We ran DFT (PBE) on a (100)-oriented orthorhombic Zn3Cd2Se4Te surface (Imm2, orthorhombic) (8.5 Å thick layer) and found that its ionization potential is 5.51 eV.
We ran DFT (PBE) on a neutral vacant silicon site in a sheet of silicon ditelluride (SiTe2) (36-site supercell) and found that its height between the outermost atoms is 3.386 Å, its mean outward shift of the defect site's first shell of neighbours is 0.121 Å and its largest shift of a host atom is 0.121 Å.
When substitutional chlorine on the sulfur site (site 3 of 4) in trigonal Mo3WS4Te4 (P3m1, trigonal) (site fraction 1/16) is calculated with r2SCAN meta-GGA (remark: doubtful), the net spin moment of the cell is 0.249 μB and the largest spin moment on one atom is 0.086 μB.
When a 2D slab of rhombohedral SnSb2Te4 (R-3m, rhombohedral) (2 layers thick) is calculated with DFT-LDA, the calculated band gap is 0.40 eV.
We ran DFT (PBE) on a (11-20)-oriented trigonal GeSi3 surface (P3m1, trigonal) (H-capped slab of thickness 15.6 Å) and found that its electron affinity is 3.53 eV.
When a sheet of Ti2Sn3S10 (C2/m) (2 layers) is calculated with PBE+D3(BJ), the ionization potential is 6.35 eV.
When hexagonal VRu3Zr3Si2 (P-62m, hexagonal) is calculated with r2SCAN meta-GGA, the volume is 16.1 Å³/atom.
We ran DFT (PBEsol) on monoclinic Al3LiCa2 (C2/m, monoclinic) and found that its volume is 21.4 Å³/atom.
When the (110) face of tetragonal hafnium zirconate (HfZrO4) (I41/a, tetragonal) (7.2 Å thick layer) is calculated with DFT (PBE), the calculated smallest direct gap is 3.666 eV.
When a neutral Te-on-Sc antisite (12-fold site) in Sc6GaTe2 (P-62m) (27-atom cell) is calculated with DFT (PBEsol), the mean outward shift of the defect site's first shell of neighbours is 0.028 Å and the largest shift of a host atom is 0.380 Å.
When O substituting for C (next to 6 Ta) in Ta3Hf2C5 (I4/mmm) (4% O) is calculated with WC, the density of states within about 0.4 eV of the Fermi level is 0.265 states/eV per atom.
We ran DFT (PBEsol) on HgZnSe2 (P63mc) and found that its bulk modulus is 56 GPa.
We ran DFT (PBE) on hexagonal MoZrN2 (P-6m2, hexagonal) (remark: without LO-TO splitting) and found that its highest zone-center phonon is 524 cm-1.
When a 2D slab of Al2SeS is calculated with DFT (PBE), the lattice constant a is 3.678 Å, the lattice constant b is 6.370 Å, the mean distance to the nearest neighbour is 2.401 Å, the height between the outermost atoms is 4.830 Å and the mean distance from Al to its 4 nearest neighbours is 2.449 Å.
When CoCu2 (I4/mmm) is calculated with MEAM (force field), the volume is 11.7 Å³/atom.
When orthorhombic ZrBaTe6 (Amm2, orthorhombic) is calculated with PBE+D3(BJ), the lattice constant a is 4.308 Å, the lattice constant b is 4.324 Å, the lattice constant c is 26.02 Å, the density is 6.810 g/cm³, the mean distance to the nearest neighbour is 3.085 Å and the mean spacing of the layers is 13.01 Å.
We ran r2SCAN+rVV10 on a neutral selenium self-interstitial in monoclinic aluminium monoselenide (AlSe) (C2/m, monoclinic) (36-atom supercell, Se-rich conditions) (remark: doubtful: it includes the strain energy of another functional's geometry) and found that its formation energy is -0.39 eV.
When trigonal Zn3Pd3NiLa2Ge3 (P3m1, trigonal) is calculated with r2SCAN meta-GGA, the density of states within about 0.4 eV of the Fermi level is 0.436 states/eV per atom.
Experiment gives BN (cubic, F-43m) an electron affinity of -0.3 eV. When a 2D slab of rhombohedral boron nitride (1L) is calculated with MS2, the electron affinity is 0.98 eV.
In experiments on SnSeS (alloy, P-3m1), the band gap is 1.59 eV (nanostructure, diffuse reflectance). When orthorhombic SnSeS (Imma, orthorhombic) is calculated with DFT-LDA (remark: doubtful: the cells may differ in a second way, such as a distortion that only some of them made, so their differences needn't come from the stated change), the calculated band gap is 0.25 eV.
When orthorhombic WVN2 (Imm2, orthorhombic) is calculated with DFT (PBEsol), the lattice constant a is 2.802 Å, the lattice constant b is 5.473 Å, the lattice constant c is 4.833 Å, the density is 11.77 g/cm³, the mean distance to the nearest neighbour is 2.109 Å and the shortest distance between two atoms is 2.107 Å.
We ran DFT (PBEsol) on monoclinic MoWTe4 (C2/m, monoclinic) (remark: doubtful) and found that its hole mass (harmonic mean over directions) is 0.599 m_e.
We ran DFT (PBEsol) on trigonal GeSi3O8 (P3, trigonal) (remark: doubtful: it includes the strain energy of another functional's geometry) and found that its formation energy is -2.46 eV/atom.
When Al substituting for Hg in KHgAs (P63/mmc) (1 in 8) is calculated with r2SCAN meta-GGA, the substitution energy is 0.16 eV.